DFT results

compound & space group & case & functional & remark & result & experimental value \\
\hline
Cu$_{2}$Pt$_{3}$ & P-3m1 & Li$_{Cu}$, 1 in 14 & DFT (PBEsol) & - & electronic density of states near the Fermi level (within about 0.4 eV) 0.822 states/eV per atom & - \\
V$_{2}$Ni$_{2}$O$_{7}$ & C2/c & - & DFT (PBEsol) & not the ground state & magnetization M 0.36 μB/atom & - \\
GaAl4As2Sb3 & I-4m2 & - & HISS & - & theoretical smallest direct gap 1.842 eV; hole eff. mass (directional harmonic avg.) 0.224 m_e & - \\
NbSn2S4Se2 & C2/m & - & r²SCAN+D3(BJ) & - & electronic density of states near the Fermi level (within about 0.4 eV) 0.290 states/eV per atom & - \\
monoclinic TaBiBa$_{2}$O$_{6}$ & - & Nb$_{Bi}$, 1 in 4 & hybrid DFT (HSE06) & - & theoretical widest gap in the density of states around E$_{F}$ 1.386 eV; theoretical energy separation between the highest filled and lowest empty states 1.278 eV; cell spin magnetic moment 2 μ_B; largest atomic spin magnetic moment 1.390 μ_B & TaBiBa2O6 (R-3): band gap = 3.2 eV (film, 40 nm, optical absorption) \\
ordered PbS$_{0.2}$Se$_{0.8}$ & I4/m & - & DFT (r2SCAN) & - & hole eff. mass (directional harmonic avg.) 0.141 m_e & - \\
GaNiPdBa & R3m & Zn$_{Pd}$, 1 in 8 & DFT (r2SCAN) & - & a-axis length 4.316 Å; unit-cell edge length c 16.70 Å; ⟨d$_{NN}$⟩ (dopant site, 6-fold coordination) 2.517 Å; relative variation of the volume per atom 0.305 % & - \\
VSc$_{2}$O$_{5}$ & I-4 & Sb$_{V}$ (4-fold site), 1 in 5 & TASK & - & cell spin magnetic moment 5 μ_B; largest atomic spin magnetic moment 1.323 μ_B & - \\
SnAuAg$_{2}$ & Cmcm & - & PET-OMat-S (machine-learned potential) & - & VRH shear modulus G 13.18 GPa; Hill Young's modulus E$_{H}$ 37.41 GPa; highest Gamma-point phonon wavenumber of the calculated cell 142.8 cm⁻¹; ν$_{VRH}$ 0.419; polycrystalline longitudinal elastic wave velocity v$_{l}$ 2.931 km s⁻¹; polycrystalline shear wave velocity 1.096 km s⁻¹ & - \\
Bi$_{2}$In$_{3}$Ba$_{2}$ & C2/m & - & DFT (PBEsol) & - & shortest interatomic distance 2.965 Å & - \\
Zr$_{8}$N$_{3}$O$_{2}$(100) slab & C2/m & 15.6 Å film & DFT (PBEsol) & - & workfunction 4.23 eV & - \\
CuNiNb$_{6}$(100) slab & I4/mmm & 6.9 Å film & hybrid DFT (HSE06) & - & workfunction 4.40 eV & - \\
Ge2OF4 & Cc & - & r²SCANh & - & theoretical widest gap in the density of states around E$_{F}$ 5.101 eV; theoretical energy separation between the highest filled and lowest empty states 5.101 eV & - \\
Al$_{5}$Rh$_{6}$Mn(010) slab & Cmmm & 12.6 Å film & DFT (r2SCAN) & - & theoretical energy band gap 0.00 eV & - \\
Ag2Ga3Sn3 & C222 & - & hybrid DFT (HSE06) & doubtful: it relaxed to a cell whose proportions differ from the given one's by over 8% & theoretical energy band gap 0.00 eV & - \\
ordered Si$_{2}$Se$_{0.25}$S$_{0.75}$ & Cm & - & BEEF-vdW & - & m$_{e}$* 0.33 m_e & - \\